{"compound": "Cs2LiBiBr6", "space_group": "P4/mmm", "method": "GGA-PBEsol", "CBM effective mass [m_0]": 0.17}
{"compound": "Ti3N2O3", "space_group": "Cmc2_1", "method": "GGA-PBEsol", "calculated density [g/cm^3]": 4.013, "average nearest-neighbor distance ⟨dNN⟩ [Å]": 1.920, "cell length a [Å]": 3.737, "lattice constant b [Å]": 9.812, "c [Å]": 9.915, "average distance from the Ti site to its first coordination shell [Å]": 1.982}
{"compound": "SnWSe4", "space_group": "P2/m", "method": "rev-vdW-DF2", "cell volume per atom [Å^3/atom]": 24}
{"compound": "WTiO4", "space_group": "Cmmm", "system": "applied [100]–[010] shear of +3.38%", "method": "GGA-PBEsol", "average nearest-neighbor distance ⟨dNN⟩ [Å]": 1.972, "shortest center-to-vertex distance in the Ti coordination polyhedron [Å]": 1.963, "maximum distance from Ti to its first-shell neighbors [Å]": 1.996}
{"compound": "Zr2Rh4AlSb", "space_group": "R-3m", "system": "+2% biaxial strain parallel to (0001)", "method": "r²SCAN", "cell volume per atom [Å^3/atom]": 17}
{"compound": "scheelite-type HfGeO4", "system": "uniaxial [100] strain of -1%", "method": "GGA-PBE", "remark": "doubtful", "CBM effective mass [m_0]": 0.72}
{"compound": "SnSi4", "space_group": "R3m", "method": "GFN1-xTB (tight binding)", "cell volume per atom [Å^3/atom]": 24}
{"compound": "L12 FeNi3", "space_group": "Pm-3m", "lab value": "saturation moment per atom = 1.2 μB (Cu3Au type, ordered, approximate)", "method": "revPBE", "magnetic moment [μB per atom]": 1.2}
{"compound": "RbFeCl3", "space_group": "P6_3/mmc", "system": "+2% biaxial strain in (0001), no Poisson relaxation", "lab value": "unstrained RbFeCl3 (P63/mmc): ordered moment = 2 μB (for Fe, 1.6 K, neutron powder diffraction)", "method": "LDA", "average DOS within approximately ±0.2 eV of the Fermi level [states/eV per atom]": 1.163, "spin polarization around the Fermi energy [%]": -100, "max. atomic spin moment ms [μ_B]": 3.420}
{"compound": "SrZrC2I2", "space_group": "Cm", "system": "+0.8% biaxial strain parallel to (001)", "method": "PBE+D3(BJ)", "average DOS within approximately ±0.2 eV of the Fermi level [states/eV per atom]": 0.342, "strain energy [meV per atom]": 0.718, "mean in-plane stress σ∥ (positive = tensile) [GPa]": 0.681}
{"compound": "Ba2YCu3O8", "space_group": "P4/mmm", "system": "+0.75% biaxial strain in the (100) plane", "method": "GGA-PBEsol", "cell volume per atom [Å^3/atom]": 12}
{"compound": "PbCaHf2O6", "space_group": "P4/mmm", "system": "at 1.5 GPa", "method": "GGA-PBE", "cell volume per atom [Å^3/atom]": 14}